ordered Si₀.₅Sn₀.₅ (space group P6₃mc)
functional: MS-PBEl
calculated electronic band gap: 0.72 eV

lead orthogermanate (space group P1)
functional: r2SCAN
mean clamped-ion dielectric constant: 5.604
direction-averaged n(0): 2.367

MoIrNiZn (space group I-4m2)
functional: HSE06
mean atomic volume: 13.3 A^3/atom

PdIn2 (space group I4/mcm)
functional: PBEsol
remark: doubtful
density of electronic states g(E) within roughly 0.2 eV on either side of the Fermi level: 0.370 states/eV per atom

magnesium tetraphosphide (space group P2₁/c)
functional: M06-HF
calculated electronic band gap: 5.15 eV

ordered GeS₀.₂Se₀.₂Te₀.₆ (space group R3m)
functional: HSE06
remark: without LO-TO splitting
highest optical phonon frequency at Γ: 308 cm-1

MoSi₂Zr (space group Pmc2₁)
functional: r2SCAN
mass density: 6.396 g/cm3
mean nearest-neighbor separation: 2.495 angstrom
lattice parameter along the a axis: 3.717 angstrom
b-axis length: 5.076 angstrom
unit-cell edge length c: 6.697 angstrom
mean distance between the molybdenum site and the 7 closest atoms: 2.681 angstrom

gallium bismide (space group Fm-3m)
functional: HSE06
remark: without LO-TO splitting
highest optical phonon frequency at Γ: 108 cm-1

Pd2AgAu (space group P2/m)
functional: SevenNet-0 (machine-learned potential)
lowest zone-centre optic mode frequency (negative when imaginary): 51.36 cm-1

Co₃Fe₂Mn (space group P4/mmm), (110) in-plane biaxial strain of +2.4%, no out-of-plane cell relaxation
functional: MEAM (force field)
strain energy Es: 18.22 meV per atom
mean in-plane normal stress in the tension-positive convention: 9.857 GPa

MgSn (space group Pm-3m), using the InSn cell parameters
functional: HSE06
calculated electronic band gap: 0.00 eV

B2 AlIr (space group Pm-3m)
functional: PBEsol
density of electronic states g(E) within roughly 0.2 eV on either side of the Fermi level: 0.266 states/eV per atom
mean Fermi velocity ⟨vF⟩: 3.646 10⁵ m/s

Sr2CAs2ClBr (space group Cm)
functional: PBEsol
remark: doubtful
electron effective mass: 2.20 mₑ

PdAuAgIn (space group I-4m2), -3.6% biaxial strain in the (100) plane, other dimensions held
functional: HSE06
remark: without LO-TO splitting
highest optical phonon frequency at Γ: 195 cm-1

Ge₂S₂Sc₂Te₃ (space group R3m)
functional: r2SCAN+rVV10
calculated minimum direct band gap: 1.153 eV

ordered HfSi₀.₅Ge₀.₅ (space group Amm2)
functional: PBEsol+SOC
calculated electronic band gap: 0.00 eV

Co2TaSi2 (space group I4/mmm)
functional: r2SCAN
mass density: 9.472 g/cm3
mean nearest-neighbor separation: 2.315 angstrom
lattice parameter along the a axis: 3.589 angstrom
unit-cell edge length c: 9.663 angstrom
mean distance between the tantalum site and the 16 closest atoms: 2.897 angstrom

wurtzite ZnO (space group P63mc), -3% biaxial strain in the (10-10) plane
functional: Tersoff (force field)
remark: without LO-TO splitting
highest optical phonon frequency at Γ: 696 cm-1
experimental value: ZnO (P63mc): highest zone-centre phonon = 552 cm⁻¹ (the silent B1 mode, at 10 K, by inelastic neutron scattering, on a single crystal)

lutetium oxyselenide (space group P-3m1)
functional: HSE06
calculated minimum direct band gap: 3.112 eV

ordered In₀.₂₅Ga₀.₇₅Sb (space group Pmm2)
functional: HSE06
calculated minimum direct band gap: 0.514 eV
mh* (harmonic average over directions): 0.077 mₑ
experimental value: In0.25Ga0.75Sb (alloy, F-43m): band gap = 0.5 eV (polycrystal, 300 K, electrical and optical)

Al₂BaBi₂O₇ (space group R32), +0.75% (0001) biaxial strain
functional: HSE06
calculated minimum direct band gap: 4.786 eV
strain energy Es: 0.895 meV per atom
mean in-plane normal stress in the tension-positive convention: 1.065 GPa

kesterite copper cadmium germanium sulfide
functional: PET-OMat-S (machine-learned potential)
Hill-averaged shear modulus GH: 27.42 GPa
VRH Young's modulus: 72.45 GPa
second-order elastic constant C11: 89.58 GPa
second-order elastic constant C12: 54.70 GPa
second-order elastic constant C13: 57.10 GPa
second-order elastic constant C33: 91.19 GPa

NNiSr₂Zn (space group P4/mmm)
functional: MS-B86bl
density of electronic states g(E) within roughly 0.4 eV on either side of the Fermi level: 0.714 states/eV per atom

BrCl₃Fr₆H₂ (space group Cm), (100) in-plane biaxial strain of +3%, no out-of-plane cell relaxation
functional: r2SCAN
mean nearest-neighbor separation: 3.523 angstrom
minimum first-shell distance around Cl: 3.600 angstrom
maximum first-shell Cl–neighbour separation r_max: 3.647 angstrom